alpha-quartz-type FePO4 in P3121 (-1.5% biaxial strain in the (11-20) plane, other dimensions held) was studied in PBE0 (remark: not the ground state), where its magnetization M equals 0.83 Bohr magnetons per atom. KBiO2 in R-3m (under 15 GPa) was studied in HSE06@PBE, where its calculated smallest direct gap equals 2.802 eV. Within Stillinger-Weber (force field), Hg2Cd4Se5Te in P3m1 is found to have a lowest ω_opt(Γ) (< 0 if imaginary) of 27.25 cm⁻¹. In5Al3P7As in Cm (-3% biaxial strain in the (001) plane) was studied in PBEsol, where its unit cell dimension a equals 7.876 Å, its cell parameter along the b axis equals 7.888 Å, its unit cell dimension c equals 12.49 Å, its mass density equals 4.269 g/cm³, its average nearest-neighbour interatomic distance equals 2.430 Å and its distance from indium to the closest atom in its first coordination shell equals 2.505 Å. SnSi4C5 in Imm2 was studied in PBE+D3(BJ), where its average electron effective mass equals 0.29 mₑ. Pb3TeO6 in Cmcm was studied in r2SCAN (remark: doubtful), where its hole conductivity effective mass (directional harmonic mean) equals 2.552 mₑ. Within MACE-MPA-0 (machine-learned potential), MoNbN2 in P4/mmm is found to have a ΔEf of -0.49 eV atom⁻¹. Within PET-MAD-S 1.6 (machine-learned potential), ordered Sn0.5Ge0.5Sb2Se4 in Cm (+1% uniaxial strain parallel to [100]) is found to have a mean atomic volume of 29.2 Å^3/atom. InCuGa2O4 in P-6m2 ((10-10) in-plane biaxial strain of -1.6%) was studied in MACE-MPA-0+D3(BJ) (machine-learned potential), where its mean atomic volume equals 11.9 Å^3/atom. Within r2SCAN, MgMn3F8 in Immm is found to have a calculated energy band gap of 3.39 eV. PbBr2 in P63mc was studied in HSEsol, where its calculated energy band gap equals 3.29 eV. Experiment gives PbBr2 (Pnma) a band gap of 4.23 eV (from exciton spectrum). Within PBE, ZrTi2MoN4 in P4/mmm (remark: doubtful: it includes the strain energy of another functional's geometry) is found to have a ΔEf of -1.28 eV atom⁻¹. Within PET-MAD-S 1.6+D3(BJ) (machine-learned potential), ordered GaTe0.5Se0.25S0.25 in P3m1 ((0001) in-plane biaxial strain of +1.2%) is found to have a lowest ω_opt(Γ) (< 0 if imaginary) of 21.02 cm⁻¹. Within PET-MAD-S 1.6 (machine-learned potential), TiNbSi2 in R-3m is found to have an elastic tensor component C44 of 108.3 GPa, a Voigt-Reuss-Hill Poisson ratio ν_VRH of 0.323, an isotropic aggregate VP of 6.405 km s⁻¹, a speed of sound (shear waves, polycrystal) of 3.273 km s⁻¹ and a Debye temperature from elastic constants of 429.3 K. Within r2SCAN, θ-TaN in P-6m2 is found to have an average DOS within approximately ±0.2 eV of the Fermi level of 0.028 states/eV per atom. Within mBJ, lanthanum scandium oxide (LaScO3) in P3m1 (under 8 GPa) is found to have a calculated energy band gap of 4.72 eV. Experimentally, LaScO3 (Pnma) at ambient pressure has a band gap of 6.0 eV (onset of optical conductivity). Within PBEsol, ordered Mg0.5Zn0.5Se0.25Te0.75 in Fmm2 ([100] axis strained by -1.5%, remaining dimensions unchanged) is found to have a calculated energy band gap of 1.45 eV. Within HSE06@PBE, ordered Sn0.5Si0.5O2 in Pc is found to have a calculated energy band gap of 5.01 eV. Within Tersoff (force field), SiGe in P-3m1 (+1.6% biaxial strain in the (11-20) plane) is found to have a strain energy of 6.032 meV/atom and a half-trace of the in-plane stress tensor (compression negative) of 2.772 GPa. ordered Hf0.75Zr0.25O2 in C2/m ((001) in-plane biaxial strain of -1%) was studied in r2SCANh, where its calculated energy band gap equals 5.36 eV. Within PBEsol, Ba2ZrTiO6 in P4/mmm (at 8 GPa) is found to have a calculated energy band gap of 2.30 eV. In the lab, Ba2ZrTiO6 (alloy, Pm-3m) at ambient pressure shows a band gap of 3.3 eV (diffuse reflectance). Within SevenNet-l3i5 (machine-learned potential), CsBiF4 in R-3m is found to have a bulk modulus of 44 GPa. Within PBE+D3(BJ), bcc elemental rubidium is found to have an average DOS within approximately ±0.2 eV of the Fermi level of 0.890 states/eV per atom and a mean Fermi velocity ⟨vF⟩ of 7.295 10⁵ m/s. K2TlCrF6 in Fm-3m was studied in PBE+U, where its mean atomic volume equals 19.0 Å^3/atom. ZnCdHfGeO6 in R3 ((0001) in-plane biaxial strain of +2.25%) was studied in PBE, where its perpendicular strain ε⊥ along the (0001) normal equals -2.145 %. Within PBE, Si8C7Ge in Pm is found to have a unit cell dimension a of 7.659 Å, a cell parameter along the b axis of 3.149 Å, a unit cell dimension c of 7.668 Å, a mass density of 3.429 g/cm³, an average nearest-neighbour interatomic distance of 1.924 Å and a lattice parameter β (conventional cell) of 92.91 °. matlockite-type yttrium oxide chloride (+3.38% shear deformation between [001] and [100]) was studied in PET-MAD-S 1.6 (machine-learned potential), where its strain energy equals 1.999 meV/atom and its shear stress component equals 1.109 GPa. HfZr2Nb2C2N3 in Imm2 (+0.8% uniaxial strain parallel to [100]) was studied in MACE-MPA-0 (machine-learned potential), where its strain energy equals 0.802 meV/atom and its applied uniaxial stress (σ > 0 for tension) equals 2.697 GPa. ordered Si1.5Ge1.5N4 in Pm ((001) in-plane biaxial strain of -0.5%) was studied in PBE, where its maximum distance from Ge to its first-shell neighbors equals 1.867 Å and its perpendicular strain ε⊥ along the (001) normal equals 0.365 %. Within r2SCAN, 2H-SiC in P63mc (+1.5% biaxial strain in the (0001) plane) is found to have an average electron effective mass of 0.35 mₑ. As measured, unstrained SiC (α, P63mc) has an electron mass of 0.6 m_e (averaged effective mass). Within r2SCAN+rVV10, ordered CuIn0.5Al0.5O2 in P2/m ((001) in-plane biaxial strain of -2.4%) is found to have a calculated energy band gap of 1.28 eV. Within r2SCAN, Cu5Co3 in P-6m2 is found to have a magnetization M of 0.71 Bohr magnetons per atom.